First-principles data

Compound	Space group	System	Theory	Remark	Result	experiment
ordered Mg0.6Zn0.4S	I4/mmm	neutral missing Mg atom (V_Mg) (site 2 of 2), 50-atom cell, from the pure elements	PBEsol	-	defect formation enthalpy ΔHf 4.80 eV	-
BaNCSCl	P21/m	-	HSE06@PBE	-	calculated minimum direct band gap 5.249 eV	-
SbInSe2Te	R3m	neutral antisite Se on the Sb sublattice (Se_Sb), 35-atom cell	PBE+D3(BJ)	-	avg. 1NN radial relaxation around the defect (+ outward, − inward) 0.031 Å; maximum host-atom displacement 0.330 Å	-
KBe2BO3F2	R32	neutral missing Be atom (V_Be), 36-atom cell, from the pure elements	PBEsol	-	defect formation enthalpy ΔHf 9.92 eV	-
ZrS2	-	ultrathin sheet	LDA	-	E_vac − E_CBM 5.54 eV	-
AgCu	P3m1	-	PBEsol	-	D(E) averaged from about 0.2 eV below to about 0.2 eV above EF 0.287 states/eV per atom; average band velocity magnitude at EF 11.21 10⁵ m/s; G_Hill 40.28 GPa; VRH-averaged elastic modulus E 109.9 GPa; elastic stiffness constant C11 196.3 GPa; elastic stiffness constant C12 120.4 GPa	-
In2Ga2P3As	Amm2	-	r2SCAN	-	calculated band gap 1.01 eV	-
MgZnO2	Cm	neutral O vacancy (site 3 of 6), 36-atom cell, from the pure elements	MACE-MPA-0 (machine-learned potential)	-	defect formation enthalpy ΔHf 4.69 eV	-
Zr4C3N	Pm-3m	-	r2SCAN	-	cell volume per atom 12.8 A^3/atom	-
TaNbVN3	P3m1	neutral N vacancy (next to 3 Nb and 3 Ta), 24-atom cell	PBEsol	-	avg. 1NN radial relaxation around the defect (+ outward, − inward) 0.010 Å; maximum host-atom displacement 0.015 Å	-
LuAl3	P63/mmc	(0001) facet, 9.2 Å film	PBEsol	-	vacuum work function 4.07 eV	-
LaFe2Ge2	I4/mmm	(100) facet, 8.2 Å film	optB88-vdW	doubtful	calculated band gap 0.00 eV	bulk LaFe2Ge2 (I4/mmm): band gap 0 eV (a metal, no gap)